First-principles data

| crystal | symmetry | case | lab value | theory | remark | calculated band gap [eV] |
|---|---|---|---|---|---|---|
| MgCd2O3 | Cm | - | - | HSEsol | - | 1.76 |
| InGaAlN<sub>3</sub> | P3m1, no. 156 | - | - | HSE06@PBE | - | 1.77 |
| In2GaAlAs4 | Cm | (010) surface, 4.2 Å film | - | DFT-PBE | - | 1.66 |
| Al<sub>2</sub>PSb | P3m1, no. 156 | (11-20) face, 10.2 Å film | - | HSE06@PBE | - | 1.56 |
| sphalerite-type cadmium selenide | - | (110) face, 13.2 Å film | bulk CdSe (sphalerite, F-43m): band gap = 1.7 eV (300 K, direct) | HSE06@PBE | - | 1.81 |
| orthorhombic GeS | Pnma | sheet, 3 layers | GeS (Pnma): band gap = 1.6 eV (nanostructure, 60 layers, absorption edge) | PBE0@PBE | - | 2.60 |
| hafnium silicate | Pmn2<sub>1</sub>, no. 31 | (100) face, 7.5 Å film | bulk HfSiO4 (amorphous): band gap = 6.0 eV | HSE06@PBE | - | 5.16 |
| AuAl | - | (100) surface slab, about 13 Å thick, with Sn for the outermost Al | - | DFT-PBEsol | - | 0.00 |
| In2Ge2O7 | Fd-3m | - | In2Ge2O7 (C2/m): band gap = 4.43 eV | r2SCAN0 | - | 3.82 |
| HZO | Pc, no. 7 | (010) face, 15.1 Å film | - | DFT-PBEsol | - | 3.49 |
| Li4Ag2InBi | R3m | - | - | PW91 | - | 0.00 |
| WC-type niobium nitride | - | (11-20) face, 5.8 Å film | bulk NbN (phase not stated): band gap = 0 eV (a metal, no gap) | DFT (LDA) | - | 0.00 |
| β-vanadium pentoxide | - | - | V2O5 (Pmmn): band gap = 2.23 eV | rev-vdW-DF2 | - | 1.46 |
| Cu<sub>2</sub>CdSnTe<sub>4</sub> | Fmm2, no. 42 | - | - | r2SCAN+rVV10 | - | 0.19 |
| PdNiSeTe | P3m1 | (11-20) surface, 5.9 Å film | - | DFT (LDA) | - | 0.00 |
| low cristobalite (silica) | - | (001) face, 6.9 Å film | bulk SiO2 (quartz, P3121): band gap = 9.0 eV (approximate) | DFT-PBE | - | 3.81 |
| Mg<sub>3</sub>ZnO<sub>4</sub> | P3m1, no. 156 | (11-20) face, 4.8 Å film | - | PBE0@PBE | - | 4.82 |
| Ta<sub>4</sub>Nb<sub>2</sub>C<sub>3</sub> | Cm, no. 8 | - | - | DFT-r2SCAN | - | 0.00 |
| BaTe2O6 | Cmcm | - | - | DFT-HSE06 | - | 3.21 |
| t-zirconia | - | - | band gap = 5.8 eV (tetragonal) | PBE0 | - | 6.49 |
| Pb<sub>2</sub>SnSe<sub>2</sub>Te | Imm2, no. 44 | (010) face, 9.3 Å film | - | AM05 | - | 0.50 |
| Al<sub>2</sub>SeS | Pmn2<sub>1</sub>, no. 31 | (100) face, 9.4 Å film | - | DFT-r2SCAN | - | 1.31 |
| Fe<sub>3</sub>Ru | Pm-3m, no. 221 | - | - | revPBE | doubtful | 0.00 |
| layered hexagonal aluminum nitride | - | (11-20) face, 16.5 Å film | bulk AlN (phase not stated): band gap = 6.2 eV (298 K, second group's measurement, ±0.1 eV, optical absorption) | DFT-PBE | - | 2.13 |
| SrAlSnH | P3m1, no. 156 | (11-20) face, 8.9 Å film | - | DFT-HSE06 | - | 0.79 |
| SnSi<sub>5</sub> | I-4m2, no. 119 | (100) face, 5.9 Å film, hydrogen-capped | - | DFT-PBEsol | - | 0.97 |
| ZrV<sub>2</sub>W<sub>3</sub>Si<sub>3</sub> | Amm2, no. 38 | - | - | LAK | - | 0.00 |
| Sn3H | - | sheet, with Cl for the outermost H | - | DFT-HSE06 | doubtful: the step to a band edge, which was taken from another method's bands, may not hold here | 0.00 |
| R-niobium pentoxide | - | (100) face, 12.9 Å film | bulk Nb2O5 (phase not stated): band gap = 3.48 eV | HSE06@PBE | - | 3.38 |
| gold(I) iodide | P4<sub>2</sub>/ncm, no. 138 | 2D form, 1 layer | - | HSEsol | - | 2.61 |
| alpha-sodium aluminate | R-3m, no. 166 | (11-20) face, 8.6 Å film | - | DFT-HSE06 | - | 4.52 |
| Tl<sub>3</sub>Br<sub>2</sub>I | P-6m2, no. 187 | (11-20) face, 9.1 Å film | - | HSE03 | - | 2.86 |